First-principles data

At the LDA level, Sn2CaK2S4 [C2/m] (remark: doubtful: it includes the strain energy of another functional's geometry) shows a heat of formation of -1.2 eV per atom.
At the HSE06+D3(BJ) level, MgAl2S4 [R-3m] shows a calculated minimum direct band gap of 3.381 eV. In experiments on MgAl2S4 (Pnma), the band gap is 4.33 eV (single crystal, 13 K, optical absorption).
At the Stillinger-Weber (force field) level, CdHg3ZnSe5 [R3m] shows a second-order elastic constant C44 of 18.20 GPa, a ν (Hill average) of 0.322, an aggregate compressional wave velocity V_P of 3.408 km/s, an isotropic aggregate V_S of 1.745 km/s and a Debye temperature derived from elastic moduli of 194.3 K.
According to AM05, weberite-type TaLa3O7 [Cmcm] (ε_[100] = -1%, uniaxial) has a calculated minimum direct band gap of 3.629 eV. As measured, unstrained TaLa3O7 (orthorhombic weberite, Cmcm) has a band gap of 4.6 eV.